Formula & Space group & System & Method & Result & expt. \\
\hline
ilmenite-type GeMnO3 & R-3 & uniaxial [0001] strain of -3.6% & r2SCAN meta-GGA & maximum spin magnetic moment on a single atom 4.501 μB; uniaxial stress σ (positive in tension) -7.725 GPa & GeMnO3 (R-3): ordered moment 4.6 μB (for Mn, at 4.2 K, by neutron diffraction, on a powder) \\
AgCrF6Rb2 & Fm-3m & uniaxial [110] strain of -3% & DFT-LDA & maximum spin magnetic moment on a single atom 2.988 μB & - \\